Calculated properties

SnTi2O6 (P-31m)
functional: HSE06
computed band gap: 3.53 eV

Hg4SeS3 (R3m)
functional: r2SCAN
shear modulus: 14 GPa
Young's modulus: 39 GPa

TaSr3As3O (Pnma)
functional: r2SCAN
remark: without LO-TO splitting
highest zone-center phonon frequency: 674 cm⁻¹

Fe2MnB4 (Immm)
functional: r2SCAN
formation energy: -0.27 eV per atom

In4AsP3 (I-42m)
functional: r2SCAN
computed band gap: 0.79 eV

PtHoSi (Pnma)
functional: r2SCAN
remark: 4f moments left out
net magnetic moment: 0.00 μB per atom

W2GaNiO8 (Pc), temperature: 300, mass of: W, mass: 96.0
functional: Boltzmann equation in r2SCAN+U, with W's mass set to 96
mean width of the phonons, as a share of their frequency, at 300 K by the Boltzmann equation in r2SCAN+U, with one element's mass changed: 1.87 %
share of the lattice thermal conductivity that is tunnelling between modes at 300 K by the Boltzmann equation in r2SCAN+U, with one element's mass changed: 9.05 %
share of the heat-carrying phonons' scattering that is by four-phonon collisions at 300 K by the Boltzmann equation in r2SCAN+U, with one element's mass changed: 4.7 %
free path beyond which half of the heat is carried at 300 K by the Boltzmann equation in r2SCAN+U, with one element's mass changed: 36.3 nm

Zn8Ni4Mg (I4/mmm)
functional: r2SCAN
mean ε2 of the transitions between bands from 800 to 2500 nm: 14.4
mean absorption of a small sphere in water from 700 to 1350 nm: 5.2 μm² per μm³
mean absorption of a small sphere in water from 400 to 700 nm: 16.3 μm² per μm³

Zn2SbI (I-42d)
functional: r2SCAN's bands fitted to HSE06's (with spin-orbit coupling)
band gap of the bands used, in HSE06 with spin-orbit coupling: 1.82 eV

Ru3Ge7 (Im-3m)
functional: r2SCAN
bulk modulus: 147 GPa

NiYGe3 (Cmmm)
functional: r2SCAN
volume: 17.9 Å³ per atom

AgYTe2 (P-421m)
functional: a model fitted to full electron-phonon transport (PBEsol, on bands fitted to HSE06's, with spin-orbit coupling)
best power factor with holes, as a mean over directions, by a model fitted to full matrix elements: 9.0 μW/(cm K²)
best power factor with electrons, as a mean over directions, by a model fitted to full matrix elements: 6.6 μW/(cm K²)

layered alpha-AlLiO2
functional: HSE06
formation energy: -2.84 eV per atom
observed: AlLiO2 (P41212): formation enthalpy -3.08 eV/atom (298 K, Kubaschewski's thermochemical tables)

MoLaO3 (Pnma), temperature: 300
functional: Boltzmann equation in r2SCAN+U
remark: without scattering by spins
mean lattice thermal conductivity in r2SCAN+U at 300 K: 5.24 W/(m K)
lattice thermal conductivity in its worst direction at 300 K by the Boltzmann equation in r2SCAN+U: 5.01 W/(m K)
ratio of the best direction's lattice thermal conductivity to the worst's at 300 K by the Boltzmann equation in r2SCAN+U: 1.08

wolframite-type ScTaO4 (P2/c)
functional: r2SCAN
lattice thermal conductivity along a at 300 K by the Boltzmann equation in r2SCAN: 9.72 W/(m K)
lattice thermal conductivity along b at 300 K by the Boltzmann equation in r2SCAN: 6.74 W/(m K)
lattice thermal conductivity along c at 300 K by the Boltzmann equation in r2SCAN: 11.86 W/(m K)
free path beyond which half of the heat is carried at 300 K by the Boltzmann equation in r2SCAN: 41.7 nm
mean lattice thermal conductivity with one isotope of each element at 300 K by the Boltzmann equation in r2SCAN: 9.45 W/(m K)
share of the heat-carrying phonons' scattering that is by four-phonon collisions at 300 K by the Boltzmann equation in r2SCAN: 3.0 %

Ge2Te3 (P-31m)
functional: HSE06
density: 5.67 g/cm³
energy above competing phases: 46 meV/atom

alpha-Sr2V2O7 (P-1)
functional: r2SCAN
free path beyond which half of the heat is carried at 300 K by the Boltzmann equation in r2SCAN: 5.4 nm
share of the heat-carrying phonons' scattering that is by four-phonon collisions at 300 K by the Boltzmann equation in r2SCAN: 14.5 %

(210) Zn2NCl surface (Pna21)
functional: r2SCAN
surface energy: 0.76 J/m²

NiY2 (C2/m)
functional: r2SCAN
density: 5.33 g/cm³
energy above competing phases: 5 meV/atom
cohesive energy: 4.55 eV/atom
states at Fermi level: 0.86 per eV per atom

Fe3Rh (P4/mmm), (111) surface
functional: r2SCAN
surface energy: 2.41 J/m²

(111) Ga4AsP3 surface (Amm2)
functional: r2SCAN+rVV10
surface energy: 1.19 J/m²

La4Ga6O15 (Ima2)
functional: r2SCAN
hydrostatic piezoelectric coefficient: 1.0 pC/N
least principal strain coefficient in a field along the polar axis: -0.54 pC/N
largest piezoelectric shear coefficient: 25.8 pC/N
largest coupling of a shear thickness vibration: 9.3 %

Pb2MoO5 (C2/m), (310) surface
functional: r2SCAN
surface energy: 0.35 J/m²

MgV2Mo2S8 (Imm2)
functional: r2SCAN
computed band gap: 0.45 eV

MgTi4N5 (I4/m), (310) surface
functional: r2SCAN
surface energy: 1.45 J/m²

VMnLiO4 (Cmcm)
functional: HSE06
remark: without scattering by spins
lattice thermal conductivity along a at 300 K by the Boltzmann equation in HSE06: 4.89 W/(m K)
lattice thermal conductivity along b at 300 K by the Boltzmann equation in HSE06: 4.50 W/(m K)
lattice thermal conductivity along c at 300 K by the Boltzmann equation in HSE06: 5.61 W/(m K)
mean lattice thermal conductivity with one isotope of each element at 300 K by the Boltzmann equation in HSE06: 5.01 W/(m K)
lattice thermal conductivity in its best direction at 300 K by the Boltzmann equation in HSE06: 5.61 W/(m K)

Sc4In2O9 (P-1), gap: G0W0
functional: derived from HSE06, and from the Bethe-Salpeter equation (on r2SCAN's bands, from G0W0's gap), with any spin-orbit correction
photon energy of the first bright exciton, with its try's spin-orbit shift: 5.21 eV

CdAu5Ca (I-4m2)
functional: r2SCAN
computed band gap: 0.00 eV

CaH4P2O8 (P-1)
functional: r2SCAN+rVV10
formation energy: -2.12 eV per atom
observed: formation enthalpy -744 kcal/mol

NdS2 (P21/c)
functional: r2SCAN+rVV10
density: 5.27 g/cm³
energy above competing phases: -5 meV/atom
observed: NdS2 (tetragonal): density 5.34 g/cm³

(130) ZnPt3B surface (Cmcm)
functional: r2SCAN
work function: 5.20 eV

Bi2PrO4Br (P4/mmm)
functional: r2SCAN+rVV10
formation energy: -2.15 eV per atom